Calculated properties

Crystal, Symmetry, Case, Functional, Remark, Result, experiment
Al2 In4 N5 Sb1, No. 156, -, HSE06 hybrid DFT, doubtful, DOS near EF (about ±0.4 eV) 0.107 states/eV per atom, -
Ag1 Ga1 Sc1, No. 44, -, SOGGA, -, DOS near EF (about ±0.4 eV) 0.588 states/eV per atom, -
Ca2Os2SiGeC, Cm, -, GGA-PBEsol, -, "DOS near EF (about ±0.4 eV) 0.360 states/eV per atom; GH 60.08 GPa; E_Hill 151.1 GPa; maximum zone-centre phonon frequency ω_max of the modelled cell 940.0 cm⁻¹; E_mix (ref. Ca2Os2Ge2C and Ca2Os2Si2C, both C2/m) -1.702 meV/atom; VRH Poisson's ratio 0.257", -
Co1 Pd3, No. 221, -, GGA-PBEsol, -, DOS near EF (about ±0.4 eV) 1.421 states/eV per atom; degree of spin polarisation around EF -58.98 %; maximum zone-centre phonon frequency ω_max of the modelled cell 269.5 cm⁻¹; highest spin magnetic moment among all atomic sites 2.070 μB, "Co1 Pd3 (phase not stated): ordered moment 2 μB (for Co, neutron diffraction)"
B1 Cr1 V1, No. 46, -, r2SCAN meta-GGA, -, DOS near EF (about ±0.4 eV) 0.608 states/eV per atom; maximum zone-centre phonon frequency ω_max of the modelled cell 666.4 cm⁻¹, -
Ir1 Rh2 V1, No. 123, -, SG4, -, "DOS near EF (about ±0.4 eV) 0.692 states/eV per atom; maximum zone-centre phonon frequency ω_max of the modelled cell 282.9 cm⁻¹; E_mix (ref. VIr3 and VRh3, both Pm-3m) -6.335 meV/atom", -
In1 S1 Tl1, No. 156, -, r2SCAN meta-GGA, doubtful, DOS near EF (about ±0.4 eV) 0.182 states/eV per atom, -
Al3 As2 Ga4 N5, No. 8, -, r2SCAN+D3(BJ), -, DOS near EF (about ±0.4 eV) 0.062 states/eV per atom, -
In1 Ni9 Sb2, No. 164, -, SOGGA11, -, DOS near EF (about ±0.4 eV) 0.894 states/eV per atom, -
In2 K1 Pb1 Rb1 Sn1, No. 44, -, r2SCAN meta-GGA, doubtful, DOS near EF (about ±0.4 eV) 0.232 states/eV per atom, -
Al3 Ce1 Cu1, No. 42, -, GGA-PBEsol, -, DOS near EF (about ±0.4 eV) 2.045 states/eV per atom; degree of spin polarisation around EF 47.53 %; highest spin magnetic moment among all atomic sites 0.557 μB, "Al3 Ce1 Cu1 (I4mm): ordered moment 0.28 μB (for Ce, the largest in an amplitude-modulated structure, below 2.7 K, by neutron diffraction, on a single crystal)"
Ag1 Au1 Ca1 Mg1 Zn1, No. 20, -, WC, -, DOS near EF (about ±0.4 eV) 0.446 states/eV per atom, -
WMoPtAl9, P312, -, r2SCAN+SOC, -, DOS near EF (about ±0.4 eV) 0.352 states/eV per atom, -
N6 Nb1 Ti2 W3, No. 146, -, r2SCAN+SOC, -, DOS near EF (about ±0.4 eV) 0.326 states/eV per atom, -
Al9 Sc1 Zr2, No. 164, -, GGA-PBEsol, -, "DOS near EF (about ±0.4 eV) 0.369 states/eV per atom; GH 68.80 GPa; E_Hill 168.9 GPa; maximum zone-centre phonon frequency ω_max of the modelled cell 333.9 cm⁻¹; E_mix (ref. ScAl3 and ZrAl3, both Pm-3m) -0.729 meV/atom; VRH Poisson's ratio 0.228", -
Cu3 Pt1 Rh2, No. 6, -, optB88-vdW, -, DOS near EF (about ±0.4 eV) 1.105 states/eV per atom, -
Al4 Co1 Ni1, No. 10, -, WC, -, DOS near EF (about ±0.4 eV) 0.290 states/eV per atom, -
Au1 Co1 Sr4, No. 123, -, r2SCAN+SOC, -, DOS near EF (about ±0.4 eV) 0.880 states/eV per atom; highest spin magnetic moment among all atomic sites 1.339 μB; largest magnitude of the atomic orbital moment μL 0.059 μB, -
Ti4In, Immm, -, HSE12, -, DOS near EF (about ±0.4 eV) 0.474 states/eV per atom, -
Ag4 La1 Lu3 O4, No. 107, -, rev-vdW-DF2, -, DOS near EF (about ±0.4 eV) 0.257 states/eV per atom, -
ordered Nb3Mo0.5W1.5, No. 38, -, SG4, -, "DOS near EF (about ±0.4 eV) 0.864 states/eV per atom; E_mix (ref. Nb3Mo2 and Nb3W2, both I4/mmm) 0.506 meV/atom", -
Al2 Nb3 W1, No. 123, -, GGA-PBEsol, -, DOS near EF (about ±0.4 eV) 0.752 states/eV per atom; maximum zone-centre phonon frequency ω_max of the modelled cell 326.8 cm⁻¹, -
F6 Nb1 V1, No. 139, uniaxially strained by +1% along [110], AM05, -, DOS near EF (about ±0.4 eV) 0.525 states/eV per atom; highest spin magnetic moment among all atomic sites 2.283 μB, -
Ge4 Pb3, No. 166, -, BEEF-vdW, -, DOS near EF (about ±0.4 eV) 0.186 states/eV per atom, -